orthorhombic HfZr₂TiNbN₅ [Imm2] / r2SCAN / E_f: -1.80 eV per atom
In2O3 [Pbcn] / r2SCAN+D3(BJ) / E_f: -1.86 eV per atom [experimental value: In2O3 (Ia-3): formation enthalpy = -925.8 kJ/mol (298 K, Kubaschewski thermochemical tables)]
monoclinic Ru₂Ni₂SnGeSi₂ [Pm] / r2SCAN / E_f: -0.33 eV per atom
rhombohedral Nb₂WMo₂ [R-3m] / PET-MAD-S 1.6 (machine-learned potential) / E_f: -0.04 eV per atom
SnPtS4 [P2/m], sheet, 1 layer / vdW-DF-cx / E_f: -0.47 eV per atom
monoclinic Co₃NiSi₂ [P2₁/m] / r2SCAN+rVV10 (remark: doubtful: it includes the strain energy of another functional's geometry) / E_f: -0.37 eV per atom
orthorhombic PbSnSSe [Pmm2] / PBE / E_f: -0.48 eV per atom
orthorhombic HfVSi₄ [Amm2] / MACE-MPA-0 (machine-learned potential) / E_f: -0.40 eV per atom
monoclinic HfZr₂TiSi₄ [Pm] / LAK (remark: doubtful: it includes the strain energy of another functional's geometry) / E_f: -0.80 eV per atom
monoclinic WMoSe₃Te [P2/m] / PBE (remark: doubtful: it includes the strain energy of another functional's geometry) / E_f: -0.48 eV per atom
orthorhombic ordered NiGe₀.₅Si₀.₅ [Pmn2₁] / PBE / E_f: -0.40 eV per atom
ZrTeSe, isolated sheet / PBE / E_f: -1.11 eV per atom
Ti2Nb3N5 [P-6m2] / PBE (remark: doubtful: it includes the strain energy of another functional's geometry) / E_f: -1.22 eV per atom
monoclinic Na₃LiH₈O₄Cl₄ [C2/m] / r2SCAN / E_f: -1.46 eV per atom
monoclinic ordered Sb₂Se₀.₅Te₂.₅ [C2/m] / r2SCAN+D3(BJ) / E_f: -0.16 eV per atom
rhombohedral CdZnAlGa₃O₈ [R3m] / PBEsol / E_f: -1.98 eV per atom
tetragonal MoGeSi [I4mm] / PET-OMAD-S (machine-learned potential) / E_f: -0.40 eV per atom
AlGa3As4 [Pm-3m] / PBE / E_f: -0.06 eV per atom
CeB2C2 [P4/mbm] / SevenNet-0 (machine-learned potential) / E_f: -0.51 eV per atom
monoclinic NaLi₃H₈O₄Cl₄ [C2/m] / r2SCAN / E_f: -1.47 eV per atom
monoclinic MoReS₄ [Pm] / PBE+D3(BJ) / E_f: -0.71 eV per atom
trigonal Al₆P₅N [P31m] / PET-MAD-S 1.6 (machine-learned potential) / E_f: -0.78 eV per atom
monoclinic Bi₄Sb₂Te₉ [C2/m], isolated sheet, 1 layer / rVV10 / E_f: -0.10 eV per atom
3R-MoTe₂ / LDA / E_f: -0.31 eV per atom [experimental value: MoTe2 (P21/m): formation enthalpy = -84 kJ/mol (powder, 298.15 K, quoted from O'Hare and Hope)]
monoclinic Sn₂GeSeTe₂ [Cm] / PBE / E_f: -0.26 eV per atom
trigonal GeBi₂Sb₂Te₇ [P3m1] / r2SCAN+rVV10 (remark: doubtful: it includes the strain energy of another functional's geometry) / E_f: -0.17 eV per atom
cubic YAu₄In [F-43m] / PBE (remark: doubtful: it includes the strain energy of another functional's geometry) / E_f: -0.43 eV per atom
alpha-quartz SiO2 [P3221] / MS2 (remark: doubtful: it includes the strain energy of another functional's geometry) / E_f: -2.69 eV per atom [experimental value: formation enthalpy = -910.9 kJ/mol (298 K, Kubaschewski thermochemical tables)]
monoclinic Zn₂SnSiN₄ [Pc] / BLYP (remark: doubtful: it includes the strain energy of another functional's geometry) / E_f: -0.25 eV per atom
rock-salt LiF / SevenNet-0 (machine-learned potential) / E_f: -2.91 eV per atom [experimental value: formation enthalpy = -616 kJ/mol (298.15 K)]
PbSi2N4 [Cc] / PBE / E_f: -0.07 eV per atom
monoclinic TiSnSe₄ [C2/m], isolated sheet, 1 layer / PBE+D3(BJ) / E_f: -0.58 eV per atom